Calculated properties

MS2, Reuss's bound, as under hydrostatic pressure predicts that layered lithium cobalt dioxide has a bulk modulus of 157 GPa. When it is measured, the bulk modulus is 149 GPa (powder, high-pressure X-ray diffraction).
revPBE predicts that calcium metavanadate (space group #12) (remark: it relaxed far from the starting structure) has a static dielectric constant ε_0 of 12.7. In the lab, CaV2O6 (C2/m) shows a static permittivity of 10.2 (powder, microwave dielectric measurement).
HSEsol gives EuPO4 (space group P21/c) a bulk modulus of 133 GPa. Experiment gives it a bulk modulus of 127 GPa (polycrystal).
r2SCANh gives magnesium gallium sulfide (space group #15) a unit cell dimension a of 12.842 Å, a unit cell dimension b of 22.598 Å, a cell length c of 6.400 Å and a crystallographic angle β of 108.51 deg.
HSEsol predicts that TlHgCl3 (space group #62) has a theoretical direct gap E_g^dir of 3.75 eV. When TlHgCl3 (Pnma) is measured, the band gap is 2.74 eV (single crystal, 292 K, optical absorption edge).
HSE06 gives zero-dimensional perovskite Cs4PbBr6 (space group R-3c) a highest phonon frequency as q → 0 including the nonanalytic term of 123 cm-1.
BEEF-vdW gives yttrium hexaboride (space group #221) a formation enthalpy of -0.40 eV per atom.
LDA predicts that TbMnO3 (space group Pnma) has a V/N of 10.6 Å³/atom. Experimentally, it has a volume of 11.43 Å³/atom (diffraction).